silver copper sulfide (Cmcm), (100) surface, film thickness 7.8 Å by PBEsol => mean distance to the nearest neighbour 2.261 Å, distance between the film's outermost nuclei 6.634 Å, shortest distance between two atoms 2.148 Å
NiZnGa2 (P-3m1) by PBEsol => volume 15.5 Å³/atom
NaIO2F2 (Cmcm), sodium-site lead, 1 out of 4 by LDA (remark: doubtful) => net spin moment of the cell 0.333 μB, largest spin moment on one atom 0.107 μB
CoB (Cmcm), (010) surface, 14.3 Å film by PBEsol => mean distance to the nearest neighbour 1.947 Å, distance between the film's outermost nuclei 12.62 Å, shortest distance between two atoms 1.842 Å
CaCoAuAl9 (P-6m2), aluminum-site silicon (10-fold site), 1 out of 18 by r²SCAN => density of states within about 0.4 eV of the Fermi level 0.369 states/eV per atom
TaRe (Cmmm), (100) surface, film thickness 11.0 Å by PET-OMat-S (machine-learned potential) => surface energy 3.33 J/m2
cesium dihydrogen phosphate (P21/m), neutral missing cesium atom, 32-site supercell by LDA => net spin moment of the cell 1 μB, largest spin moment on one atom 0.090 μB
TaW2 (P-3m1), (10-10) surface, film thickness 11.8 Å by r²SCAN (remark: doubtful: it includes the strain energy of another functional's geometry) => surface energy 3.58 J/m2
ordered Zr0.25Ti0.75N (Pm-3m), neutral missing zirconium atom, 32-atom host supercell, chemical potentials taken from the elemental phases by PBE (remark: doubtful: it includes the strain energy of another functional's geometry) => formation energy 3.11 eV
Sn3S5Se (P3m1), sulfur-site phosphorus (site 1 of 5), 1 out of 20 by PBE+D3(BJ) => lattice constant a 3.720 Å, lattice constant c 17.16 Å, mean distance from the doped site to its 3 nearest neighbours 2.582 Å, change in volume per atom -1.348 %
TiNbRu2 (P4/mmm) by PET-OMat-S (machine-learned potential) => bulk modulus 217 GPa
WMoS2Te2 (P-6m2) by rev-vdW-DF2 => lattice constant a 3.335 Å, lattice constant c 13.29 Å
tetragonal zinc orthotitanate, zinc-site antimony (6-fold site), 1 out of 8 by r²SCAN => lattice constant a 6.095 Å, lattice constant c 8.491 Å, mean distance from the doped site to its 6 nearest neighbours 2.224 Å, change in volume per atom 3.924 %
LiPd2Sn (Fm-3m), (110) surface, film thickness 6.7 Å by RPBE => work function 3.93 eV
ordered Mg0.5Zn0.5Cl2 (C2/m), 2D sheet, number of layers: 1 by PBE+D3 (remark: doubtful: it includes the strain energy of another functional's geometry) => formation energy -1.53 eV/atom
α-tin by LDA => volume 34.3 Å³/atom; vs experiment: volume 34.19 Å³/atom (diffraction)
ordered Sn0.5Si0.5O2 (Pmn21), (100) surface, film thickness 8.9 Å by HSE06@PBE => electron affinity 5.56 eV
ordered In0.25Ga0.25Al0.5N (I-4), (100) surface, film thickness 9.0 Å by LDA => calculated smallest direct gap 0.551 eV
α-beryllium oxide by MACE-MPA-0 (machine-learned potential) => volume 7.1 Å³/atom; vs experiment: volume 6.90 Å³/atom (diffraction)
LuAl3O6 (R3) by HSE06 => calculated widest gap near the Fermi level 6.950 eV, calculated gap between filled and empty levels 6.950 eV
ordered Ga0.4Al0.6As (Cm), gallium-site lead (site 2 of 2), 1 out of 6 by PBEsol+D3(BJ) (remark: doubtful) => net spin moment of the cell 0.000 μB, largest spin moment on one atom 0.000 μB
titanium monoboride (Pnma), (001) surface, film thickness 4.5 Å by PBE => density of states within about 0.2 eV of the Fermi level 1.020 states/eV per atom
ordered Hf0.25Ti0.75N (C2/m), nitrogen-site oxygen (next to 2 Hf and 4 Ti), 12.5% O doping by PBEsol => lattice constant a 10.02 Å, lattice constant b 3.039 Å, lattice constant c 5.287 Å, mean distance from the doped site to its 6 nearest neighbours 2.232 Å, change in volume per atom 0.388 %
Ti2CuAl (Pmmm), neutral copper on the aluminum site, 32-site supercell by PBE => density of states within about 0.4 eV of the Fermi level 1.033 states/eV per atom